DFT results

formula  space group  functional  remark  result  experiment
Zr₆AgP₂  P6̄2m  PET-OMat-S (machine-learned potential)  -  modulus of rigidity (Hill average) 46.40 GPa; VRH Young's modulus 123.6 GPa; second-order elastic constant C11 186.7 GPa; second-order elastic constant C12 96.50 GPa; second-order elastic constant C13 98.39 GPa; second-order elastic constant C33 149.9 GPa  -
AgHgInS₃  Cm  DFT (PBEsol)  -  modulus of rigidity (Hill average) 15.65 GPa; VRH Young's modulus 43.29 GPa; Poisson's ratio (Voigt–Reuss–Hill average) 0.383; longitudinal wave speed cL in a polycrystal 3.737 km/s; shear sound speed (polycrystalline) 1.630 km/s; Debye temperature from elastic constants 188.9 K  -
AgReO4  I41/a  DFT (PBEsol)  -  modulus of rigidity (Hill average) 10.48 GPa; VRH Young's modulus 29.34 GPa; second-order elastic constant C11 67.04 GPa; second-order elastic constant C12 28.72 GPa; second-order elastic constant C13 45.51 GPa  -
Al₂In₂P₃Sb  Pmm2  DFT (PBEsol)  -  modulus of rigidity (Hill average) 33.62 GPa; VRH Young's modulus 86.46 GPa; maximum phonon frequency at Γ (simulation cell) 390.6 cm⁻¹; In₄P₃Sb–Al₄P₃Sb mixing energy (Pmm2 endmembers as reference) 13.64 meV per atom; Poisson's ratio (Voigt–Reuss–Hill average) 0.286; HV (empirical estimate) 5.077 GPa  -
Ba₂Zn₂SiGe  P6̄m2  MACE-MPA-0 (machine-learned potential)  -  modulus of rigidity (Hill average) 24.72 GPa; VRH Young's modulus 62.15 GPa; second-order elastic constant C11 85.66 GPa; second-order elastic constant C12 28.68 GPa; second-order elastic constant C13 25.31 GPa; second-order elastic constant C33 60.28 GPa  -
Hf₄N₂AsSb  P6̄m2  SevenNet-l3i5 (machine-learned potential)  doubtful: it relaxed to a cell whose proportions differ from the given one's by over 8%  modulus of rigidity (Hill average) 51.72 GPa; VRH Young's modulus 140.7 GPa; second-order elastic constant C11 228.2 GPa; second-order elastic constant C12 120.7 GPa; second-order elastic constant C13 139.6 GPa; second-order elastic constant C33 259.0 GPa  -
B1 NaCl  -  DFT-LDA  -  modulus of rigidity (Hill average) 17.82 GPa; VRH Young's modulus 45.15 GPa; second-order elastic constant C11 70.75 GPa; second-order elastic constant C12 13.02 GPa; second-order elastic constant C44 12.77 GPa  shear modulus 14.5 GPa (rock salt, 300 K, Hill average of measured single-crystal elastic constants, Brillouin scattering), Young's modulus 40 GPa (polycrystal, hot forged), C11 49.1 GPa (293 K), C12 12.88 GPa (NaCl type, single crystal, 300 K, adiabatic), C44 12.6 GPa (single crystal, 298 K, adiabatic)
IrCoNi2Si2  P4mm  SevenNet-l3i5 (machine-learned potential)  -  modulus of rigidity (Hill average) 61.66 GPa; VRH Young's modulus 170.1 GPa; second-order elastic constant C11 268.9 GPa; second-order elastic constant C12 233.7 GPa; second-order elastic constant C13 185.3 GPa; second-order elastic constant C33 366.8 GPa  -
RbBiSe₂  R3̄m  DFT (PBEsol)  -  modulus of rigidity (Hill average) 19.83 GPa; VRH Young's modulus 50.11 GPa; second-order elastic constant C11 64.37 GPa; second-order elastic constant C12 17.92 GPa; second-order elastic constant C13 23.81 GPa  -
AgNi2Cu3  P6/mmm  PET-OMat-S (machine-learned potential)  -  modulus of rigidity (Hill average) 58.01 GPa; VRH Young's modulus 152.1 GPa; second-order elastic constant C11 215.7 GPa; second-order elastic constant C12 99.37 GPa; second-order elastic constant C13 80.60 GPa; second-order elastic constant C33 252.0 GPa  -
KTlS2  P-6m2  PET-OMat-S (machine-learned potential)  -  modulus of rigidity (Hill average) 6.36 GPa; VRH Young's modulus 16.98 GPa; second-order elastic constant C11 35.25 GPa; second-order elastic constant C12 27.99 GPa; second-order elastic constant C13 4.16 GPa; second-order elastic constant C33 24.19 GPa  -
RbCsGaF₅  Pmmm  DFT (PBEsol)  -  modulus of rigidity (Hill average) 13.63 GPa; VRH Young's modulus 34.58 GPa; Poisson's ratio (Voigt–Reuss–Hill average) 0.268; longitudinal wave speed cL in a polycrystal 3.283 km/s; shear sound speed (polycrystalline) 1.847 km/s  -
CaPtAu2  P4/mmm  MACE-MPA-0 (machine-learned potential)  -  modulus of rigidity (Hill average) 29.23 GPa; VRH Young's modulus 80.61 GPa; second-order elastic constant C11 143.8 GPa; second-order elastic constant C12 93.57 GPa; second-order elastic constant C13 96.35 GPa; second-order elastic constant C33 140.2 GPa  -
NaLi₃Cu₄S₄  C2/m  PET-OMat-S+D3(BJ) (machine-learned potential)  doubtful: it relaxed to a cell whose proportions differ from the given one's by over 8%  modulus of rigidity (Hill average) 30.48 GPa; VRH Young's modulus 79.02 GPa; maximum phonon frequency at Γ (simulation cell) 397.6 cm⁻¹; NaCuS–LiCuS mixing energy (P63/mmc endmembers as reference) -6.413 meV per atom; Poisson's ratio (Voigt–Reuss–Hill average) 0.296; longitudinal wave speed cL in a polycrystal 4.986 km/s  -
Cd₃Al₂Te₆  R3  MACE-MPA-0 (machine-learned potential)  -  modulus of rigidity (Hill average) 12.07 GPa; VRH Young's modulus 30.92 GPa; second-order elastic constant C11 36.93 GPa; second-order elastic constant C12 15.66 GPa; second-order elastic constant C13 13.43 GPa; second-order elastic constant C33 55.65 GPa  -
Cs₂InScS₄  P3̄m1  PET-MAD-S 1.6 (machine-learned potential)  -  modulus of rigidity (Hill average) 24.16 GPa; VRH Young's modulus 62.14 GPa; second-order elastic constant C11 80.86 GPa; second-order elastic constant C12 35.45 GPa; second-order elastic constant C13 27.10 GPa; second-order elastic constant C33 94.94 GPa  -
RhAsTe  Pca21  PET-MAD-S 1.6 (machine-learned potential)  -  modulus of rigidity (Hill average) 74.74 GPa; VRH Young's modulus 186.1 GPa; Poisson's ratio (Voigt–Reuss–Hill average) 0.245; longitudinal wave speed cL in a polycrystal 5.106 km/s; shear sound speed (polycrystalline) 2.969 km/s; Debye temperature from elastic constants 361.6 K  -
Mg₄Au₄GaSn₃  P4̄3m  MACE-MPA-0 (machine-learned potential)  -  modulus of rigidity (Hill average) 22.58 GPa; VRH Young's modulus 60.56 GPa; second-order elastic constant C11 85.75 GPa; second-order elastic constant C12 52.50 GPa; second-order elastic constant C44 27.71 GPa; Poisson's ratio (Voigt–Reuss–Hill average) 0.341  -
In4SiO8  C2/m  DFT (PBEsol)  -  modulus of rigidity (Hill average) 42.15 GPa; VRH Young's modulus 105.8 GPa; Poisson's ratio (Voigt–Reuss–Hill average) 0.255; longitudinal wave speed cL in a polycrystal 4.600 km/s; shear sound speed (polycrystalline) 2.637 km/s  -
B1 CaO  -  DFT (PBEsol)  -  modulus of rigidity (Hill average) 80.12 GPa; VRH Young's modulus 195.3 GPa; second-order elastic constant C11 230.0 GPa; second-order elastic constant C12 58.68 GPa; second-order elastic constant C44 76.62 GPa; Poisson's ratio (Voigt–Reuss–Hill average) 0.219  shear modulus 81.4 GPa (rock salt, 298 K, Hill average of single-crystal constants, ultrasonic pulse), Young's modulus 181 GPa (polycrystal, 273 K), C11 224 GPa (cubic), C12 58.1 GPa (Brillouin scattering), C44 80.03 GPa (single crystal, 300 K, resonant ultrasound spectroscopy), Poisson's ratio 0.22 (polycrystal, 273 K)
Na₂MgZnAs₂  P4̄m2  PET-OMat-S (machine-learned potential)  -  modulus of rigidity (Hill average) 16.40 GPa; VRH Young's modulus 43.30 GPa; second-order elastic constant C11 66.37 GPa; second-order elastic constant C12 33.96 GPa; second-order elastic constant C13 19.71 GPa; second-order elastic constant C33 81.73 GPa  -
HfTiSb  P4/nmm  PET-MAD-S 1.6 (machine-learned potential)  -  modulus of rigidity (Hill average) 19.47 GPa; VRH Young's modulus 55.23 GPa; second-order elastic constant C11 117.2 GPa; second-order elastic constant C12 116.1 GPa; second-order elastic constant C13 92.17 GPa; second-order elastic constant C33 181.6 GPa  -
HfW₂N₃  R32  PET-MAD-S 1.6 (machine-learned potential)  -  modulus of rigidity (Hill average) 189.4 GPa; VRH Young's modulus 470.5 GPa; second-order elastic constant C11 557.5 GPa; second-order elastic constant C12 179.4 GPa; second-order elastic constant C13 158.6 GPa; second-order elastic constant C33 634.0 GPa  -
hexagonal CrSi₂  -  DFT (PBEsol)  -  modulus of rigidity (Hill average) 167.2 GPa; VRH Young's modulus 396.9 GPa; second-order elastic constant C11 434.6 GPa; second-order elastic constant C12 73.65 GPa; second-order elastic constant C13 111.9 GPa  shear modulus 147 GPa, Young's modulus 347 GPa, C11 372.2 GPa (single crystal), C12 45.3 GPa (single crystal), C13 82.6 GPa (single crystal)